DFT results

K$_{2}$Mn$_{3}$S$_{4}$ (space group P2/c) | r2SCAN meta-GGA | formation energy per atom: -1.31 eV atom⁻¹
CaGa$_{4}$O$_{7}$ (space group C2/c) | r²SCAN0 (remark: without LO-TO splitting) | highest Γ-point phonon frequency: 840 cm-1
Sc$_{4}$Ru$_{7}$Ge$_{6}$ (space group Im-3m) | r²SCAN, intrinsic part, bands filled at 300 K | r2SCAN spin Hall conductivity with spin polarization parallel to the spin current: 0 ħ/e S/cm | r2SCAN SHC: 340 ħ/e S/cm
Ba$_{2}$Rh$_{2}$Sn (space group C2/c) | r²SCAN+rVV10 | mass density: 7.62 g/cm3 | energy relative to competing phases: 3 meV per atom | cohesive energy (E$_{coh}$): 4.42 eV atom⁻¹ | D(E$_{F}$): 0.59 per eV per atom
Sn$_{2}$O$_{3}$ (space group P2$_{1}$/c) | HSE06 hybrid DFT | average volume per atom: 15.3 Å^3/atom
PrAgAl$_{2}$ (space group R-3m) | linear response in r²SCAN | electron-phonon coupling strength from r²SCAN with any correction for spin-orbit interaction: 0.57
K$_{3}$GdI$_{6}$ (space group P2$_{1}$/c) | r2SCAN meta-GGA | formation energy per atom: -1.68 eV atom⁻¹
BaAg$_{2}$GeTe$_{4}$ (space group I222), (010)-oriented surface | r2SCAN meta-GGA | IP: 5.01 eV
Nb$_{6}$InC$_{4}$ (space group Cmcm) | r2SCAN meta-GGA | average volume per atom: 13.6 Å^3/atom
LiSbTeO$_{6}$ (space group P-31c), (0001)-oriented surface | r2SCAN meta-GGA | surface formation energy: 0.21 J/m2
HfSnO$_{4}$ (space group P2/c), wavelength: 193, thickness: 1200, diameter: 40, bias: 3, gap: HSE06, bands: semilocal | a photodiode's simulation (drift-diffusion, with HSE06's gap and AMSET on r²SCAN's bands) | quantum efficiency under 193 nm illumination: 100 % | saturation photocurrent density: 2274.3 A/cm²
Ba$_{2}$N (space group R-3m) | vdW-DF-cx | formation energy per atom: -0.59 eV atom⁻¹
Pb3O4 (space group P42/mbc) | r²SCANh | computed band gap E$_{g}$: 2.16 eV [expt.: band gap 2.1 eV (powder, optical)]
CaLa$_{4}$Si$_{3}$O$_{13}$ (space group P6$_{3}$) | r²SCAN with the gap of HSE06, with independent particles | extinction coefficient k of the film at 365 nm: 0.00 | n (film, λ = 365 nm): 1.89
Y5CuPb3 (space group P63/mcm) | r2SCAN meta-GGA | net spin moment: 0.00 μ_B/atom
BaSrZrNbO$_{6}$ (space group P4mm) | r2SCAN meta-GGA | mass density: 5.98 g/cm3 | energy relative to competing phases: 36 meV per atom | cohesive energy (E$_{coh}$): 6.62 eV atom⁻¹ | D(E$_{F}$): 0.14 per eV per atom
defect chalcopyrite HgGa2S4 (space group I-4) | r²SCAN, of the electrons alone, at long wavelengths | optical anisotropy Δn: 0.062 | optical refractive index: 2.462 [expt.: size of the birefringence 0.06 (defect chalcopyrite, approximate), refractive index 2.61 (at 632.8 nm, in the basal plane, 298 K)]
Zn$_{2}$SiTe$_{4}$ (space group I-4) | HSEsol | total (electronic + ionic) dielectric constant: 10.7
ZrCu4Si3 (space group P4/mmm) | r2SCAN meta-GGA | average volume per atom: 14.1 Å^3/atom
MgB (space group R-3m) | r²SCAN+rVV10 | bulk modulus B: 96 GPa
HfGe$_{2}$O$_{6}$ (space group C2/c) | r2SCAN meta-GGA | formation energy per atom: -2.43 eV atom⁻¹
Sr$_{5}$Ge$_{3}$ (space group I4/mcm) | r2SCAN meta-GGA | T$_{vis}$ (daylight, 10 nm thick film): 25 % | −Re(ε)/Im(ε) at a wavelength of 250 nm: 0.13 | reflectance at 250 nm: 36 % | difference in reflectivity between polarization directions at a wavelength of 250 nm: 3 points
double perovskite Cs2NaBiBr6 | r²SCAN+rVV10 | formation energy per atom: -1.56 eV atom⁻¹
MgGaF$_{5}$ (space group P-1) | r²SCAN0 | net spin moment: 0.00 μ_B/atom
Ba$_{3}$Mo$_{2}$O$_{9}$ (space group R-3c), temperature: 900, bands: hse06, carriers: electrons, doping: 19 | perturbation theory (r²SCAN) | AMSET input high-frequency relative permittivity: 4.1
cubic Laves phase HfW$_{2}$ | r²SCAN+rVV10 | net spin moment: 0.00 μ_B/atom
MgHg$_{3}$Se$_{4}$ (space group P-43m) | r²SCAN+rVV10 | net spin moment: 0.00 μ_B/atom
CuAu-I ordered InGaAs2 (space group P-4m2) | r²SCAN+rVV10 | average volume per atom: 25.2 Å^3/atom
galena (PbS) (space group Fm-3m) | AMSET without the carriers' screening of phonons (r²SCAN's bands fitted to HSE06's, with spin-orbit coupling) | electron mobility at 900 K (AMSET): 53 cm² V⁻¹ s⁻¹ | peak n-type thermoelectric power factor S²σ at 900 K from AMSET: 12.1 μW/(cm K²) | S (AMSET, n$_{e}$ = 10¹⁹ cm⁻³, T = 900 K): -247 uV/K | maximum figure of merit zT under electron doping at 900 K using an assumed lattice thermal conductivity: 0.62 | second-best-axis μ$_{n}$ at 900 K computed with AMSET: 53 cm² V⁻¹ s⁻¹ | polar optical phonon scattering rate of electrons in the pure crystal at 900 K: 181.2 per ps
Rb$_{2}$CoF$_{4}$ (space group I4/mmm) | r²SCAN with the gap of HSE06, with independent particles | extinction coefficient k of the film at 248 nm: 0.00 | n (film, λ = 248 nm): 1.50
PbSnTeSe (space group R3m) | HSE06 hybrid DFT | computed smallest valence-to-conduction band separation at the same k-point: 0.46 eV
CdInPSe (space group R3m) | r²SCAN+rVV10 | mass density: 5.22 g/cm3 | energy relative to competing phases: 18 meV per atom | cohesive energy (E$_{coh}$): 3.08 eV atom⁻¹